With r²SCAN+D3(BJ)-ATM, we obtain for a neutral missing indium atom (VIn) in trigonal YSc₃In₂N₆ (No. 164) (36-atom cell) (remark: doubtful: the moment doesn't fit the electron count, so bands are partly filled on this k-mesh) a net spin moment of the cell of 1.938 μB and a largest spin moment on one atom of 0.398 μB.

Calculations on a (101) slab of Pt₄AgCu₅ (about 8 Å thick ({501} on the underlying tetragonal axes), with Co for the outermost Cu) with DFT-HSE06 yield a net moment of 0.15 μB per atom.

With rMS-RPBEl, we obtain for tetragonal Dy₂Pd₂Cd (No. 127) a theoretical band gap of 0.00 eV.

Calculations on a substitutional sodium impurity at the molybdenum site (NaMo) in trigonal MoP (No. 156) (1 in 18) with DFT-r2SCAN yield a density of states within about 0.4 eV of the Fermi level of 0.373 states/eV per atom.

With DFT-HSE06, we obtain for the (010) face of monoclinic IrIn (No. 12) (6.7 Å film) a work function of 4.67 eV.

With r²SCAN+rVV10, we obtain for cubic TiMo₂Al (No. 216) a density of states within about 0.4 eV of the Fermi level of 0.858 states/eV per atom.

Calculations on the (101̄0) face of trigonal Y₃PBi₂ (No. 164) (3.6 Å film) with DFT-PBEsol yield a surface energy of 1.22 J/m².

With DFT-PBEsol, we obtain for a neutral missing palladium atom (VPd) in hexagonal SrPdIn (No. 187) (36-atom cell) a density of states within about 0.4 eV of the Fermi level of 0.647 states/eV per atom.

With r²SCAN+D3(BJ), we obtain for the (010) face of monoclinic Nb₂TiC₃ (No. 12) (4.7 Å film) a surface energy of 3.97 J/m².

Calculations on the (001) face of orthorhombic Np (8.3 Å film) with DFT-HSE06 yield a work function of 2.98 eV.

With HSE12s, we obtain for trigonal ScNi₂P₂ (No. 164) a density of states within about 0.4 eV of the Fermi level of 0.559 states/eV per atom.

With DFT (LDA), we obtain for a neutral hydrogen interstitial (Hᵢ) in rhombohedral Mg₃MoO₆ (No. 148) (40-atom cell) a net spin moment of the cell of 1 μB and a largest spin moment on one atom of 0.574 μB.

Calculations on GeTiO4 (Pmmm) with DFT-PBEsol yield a volume of 10.0 Å³ per atom.

Calculations on a sheet of Sn2Se3S with DFT-PBEsol (remark: doubtful: the cell and its end members may not have kept one structure) yield an energy of mixing from SnS2 and SnSe2 as such sheets of 4.496 meV/atom.

With DFT-PBEsol, we obtain for the (100) face of tetragonal HfCoPt₂ (No. 139) (5.8 Å film) a work function of 4.60 eV.

With AM05, we obtain for monoclinic Au₂Ag₈In (No. 12) a density of states within about 0.4 eV of the Fermi level of 0.267 states/eV per atom.

With AM05, we obtain for Sc3Te (Cmcm) an energy of formation of -0.65 eV per atom.

Calculations on a sheet of Ga2S3 (Cmc21) (2 layers) with r²SCAN+D3(BJ) yield an electron affinity of 4.62 eV.

With DFT (LDA), we obtain for the (100) face of tetragonal Hf₄AlP (No. 97) (13.1 Å film) a density of states within about 0.2 eV of the Fermi level of 0.599 states/eV per atom.

Calculations on the (10-10) surface of Sc2BiSe (R-3m) (5.7 Å film) with r²SCAN+D3(BJ) yield a density of states within about 0.2 eV of the Fermi level of 0.586 states/eV per atom.

Calculations on a substitutional chlorine impurity at the sulfur site (ClS) in orthorhombic ordered MgS₀.₂₅Te₀.₇₅ (No. 25) (1 in 4) with BLYP (remark: doubtful: it includes the strain energy of another functional's geometry) yield a substitution energy of 1.34 eV.

With SevenNet-l3i5 (machine-learned potential), we obtain for a substitutional indium impurity at the germanium site (InGe) in thortveitite-type Sc₂Ge₂O₇ (No. 12) (1 in 6) a substitution energy of 2.78 eV.

With DFT-HSE06, we obtain for triclinic LiAgCdGeSe₃Te (No. 1) a volume of 27.0 Å³ per atom.

Calculations on hexagonal Nb₄AuAlC₂ (No. 187) with DFT-PBEsol yield a bulk modulus of 200 GPa.

With DFT-PBEsol, we obtain for the (001) face of orthorhombic Pt₆Cu₅Sb (No. 71) (5.9 Å film) a theoretical band gap of 0.00 eV.

Calculations on a substitutional selenium impurity at the tellurium site (SeTe) in tetragonal ScPd₅Te (No. 123) (1 in 4) with DFT-r2SCAN yield a density of states within about 0.4 eV of the Fermi level of 0.363 states/eV per atom.

With DFT (LDA), we obtain for SrHfO3 (Cmcm) an energy of formation of -3.65 eV per atom. As measured, SrHfO3 (monoclinic) has a formation enthalpy of -1783.6 kJ/mol, or -3.6972 eV/atom (298 K).

With DFT-PBEsol, we obtain for AgSn2As3 (Cc) a lattice constant a of 7.336 Å, a lattice constant b of 12.81 Å, a lattice constant c of 7.385 Å, a density of 5.777 g/cm³, a mean distance to the nearest neighbour of 2.555 Å and a β of the conventional cell of 109.2 °.

With DFT-HSE06, we obtain for a substitutional vanadium impurity at the tin site in triclinic SrAg₂SnS₃Se (No. 1) (1 in 4) a theoretical gap between filled and empty levels of 0.778 eV, a net spin moment of the cell of 1 μB and a largest spin moment on one atom of 1.022 μB.

With WC, we obtain for neutral mercury on the zinc site (HgZn) in tetragonal CdHgZn₂S₄ (No. 111) (32-atom cell) a theoretical widest gap near the Fermi level of 0.897 eV and a theoretical gap between filled and empty levels of 0.897 eV.

With DFT-HSE06, we obtain for the (112̄0) face of hexagonal Zr₄GaSnC₂ (No. 187) (6.6 Å film) (remark: doubtful: it includes the strain energy of another functional's geometry) a surface energy of 2.10 J/m².

With r²SCAN+rVV10, we obtain for a sheet of Ge4SSe3 (Cmc21) (2 layers) a theoretical band gap of 1.49 eV. In experiments on GeS0.25Se0.75 (alloy, Pnma), the band gap is 1.27 eV (nanostructure, diffuse reflectance).